Calculated properties

formula, symmetry, system, method, remark, magnetic moment per atom [Bohr magnetons per atom], expt.
trigonal lutetium gadolinium oxide LuGdO3, P3m1, in the LaGdO3 lattice, GGA-PBEsol, -, 1.40, -
cubic Fe4Co3Pd intermetallic, Im-3m, -, GGA-PBEsol, -, 2.04, -
CrSiTe3, -, "sheet, +2% biaxial strain in its plane", HSE, -, 0.60, -
monoclinic cesium cobalt tin oxide CsCoSn3O8, Cm, -, PBE+U, -, 0.31, -
VWO4, Pmn21, on the lattice of NbWO4, GGA-PBE, -, 0.35, -
CoNi3, I4/mmm, -, r²SCAN, -, 0.98, "Co0.25Ni0.75 (alloy, fcc, Fm-3m): saturation moment per atom = 0.876 μB (298 K)"
hexagonal yttrium manganese niobium germanide YMn3Nb3Ge6, P6mm, -, r²SCAN, -, 0.54, -
L10 NiFe, -, "biaxially strained by -4.5% in the (001) plane, cell otherwise fixed", GGA-PBE, -, 1.44, "unstrained Fe0.5Ni0.5 (alloy, Fm-3m): saturation moment per atom = 1.65 μB (magnetisation)"
rhombohedral lithium iron bismuth oxide Li2Fe3BiO8, R-3m, -, r²SCAN, -, 0.00, -
trigonal magnesium zinc copper oxide MgZn4CuO6, P3m1, in the MgZn4CdO6 lattice, GGA-PBE, -, 0.05, -
BaCoGe2O6, C2/c, -, r²SCAN, -, 0.00, -
orthorhombic vanadium tin oxide VSnO4, Cmmm, "[100], [001] shear strain component = +2.4%", AM05, -, 0.17, -
monoclinic silver thallium vanadium oxide AgTlV2O6, C2/c, -, r²SCAN, -, 0.00, -
trigonal Cr2Nb2C3Si, P3m1, biaxially strained by -1% in the (0001) plane, LDA, -, 0.12, -
orthorhombic Ni3Ag intermetallic, Cmmm, -, GGA-PBEsol, -, 0.36, -
rhombohedral bismuth iron aluminum oxide Bi2FeAlO6, R3, "biaxially strained by +3% in the (0001) plane, cell otherwise fixed", r²SCAN, not the ground state, 0.50, -